Q: What does optB88-vdW give for CrPS4 in C2/m?
A: The highest spin magnetic moment among all atomic sites is 2.950 Bohr magnetons.
Experiment gives CrPS4 (C2/m) an ordered moment of 2.8 μB (for Cr, give or take 0.1, at 3 K, by neutron diffraction, on a powder).

Q: What does r²SCAN give for monoclinic CaV2O5 in P21/m?
A: The highest spin magnetic moment among all atomic sites is 0.695 Bohr magnetons.

Task: estimate the WC result for La2FeMoCu2Al10 in C2 (remark: doubtful).
Answer: highest spin magnetic moment among all atomic sites 0.877 Bohr magnetons

Q: What does SCAN+rVV10 give for triclinic PbBi3Fe3TiO12 in P1 (remark: not the ground state)?
A: The highest spin magnetic moment among all atomic sites is 4.073 Bohr magnetons.

Q: What does HSE06+D3(BJ) give for VSn3S4Se4 in P2/m?
A: The highest spin magnetic moment among all atomic sites is 1.382 Bohr magnetons.

Task: estimate the PBEsol result for the monoclinic Ag2MnCr2S6 (010) surface in C2/m (film thickness 10.2 Å).
Answer: highest spin magnetic moment among all atomic sites 3.009 Bohr magnetons

Q: What does r²SCAN give for the V_O[0] defect (site 1 of 6) in triclinic HfTi2O6 in P1 (periodic cell with 36 atoms)?
A: The highest spin magnetic moment among all atomic sites is 0.491 Bohr magnetons.

Q: What does r²SCAN give for Lu substituting for Nb in Cu3Nb2O8 in P-1 (1 in 4) (remark: not the ground state)?
A: The highest spin magnetic moment among all atomic sites is 0.697 Bohr magnetons.

Q: What does r²SCAN give for trigonal KNiAu3C6N6 in P312 (remark: doubtful: it relaxed to a cell whose proportions differ from the given one's by over 8%)?
A: The highest spin magnetic moment among all atomic sites is 1.703 Bohr magnetons.

Task: estimate the HSE06 result for the Mo_Zn defect in LiNbO3-type ZnTiO3 in R3c (substituted fraction x = 1/8) (remark: doubtful: differences from other cells or methods may come from unequal k-meshes, smearings or other settings).
Answer: highest spin magnetic moment among all atomic sites 1.667 Bohr magnetons

Task: estimate the LDA result for OsHCl6 in C2/m.
Answer: highest spin magnetic moment among all atomic sites 1.500 Bohr magnetons

Task: estimate the HSE06 result for the trigonal CoPbO6At (11-20) surface in P312 (film thickness 7.8 Å).
Answer: highest spin magnetic moment among all atomic sites 0.999 Bohr magnetons

Task: estimate the r²SCAN result for melilite-type K2CoV2O7.
Answer: highest spin magnetic moment among all atomic sites 2.512 Bohr magnetons

Task: estimate the r2SCAN+D3(BJ)-ATM result for La2ZnVO6 in R-3.
Answer: highest spin magnetic moment among all atomic sites 0.834 Bohr magnetons

Task: estimate the r²SCAN result for monoclinic La2FeAlO6 in C2/m (remark: not the ground state).
Answer: highest spin magnetic moment among all atomic sites 4.042 Bohr magnetons

Q: What does r2SCAN+rVV10 give for Sb substituting for Mo in Na2CrMoO4 in P2/m (1 in 4)?
A: The highest spin magnetic moment among all atomic sites is 2.617 Bohr magnetons.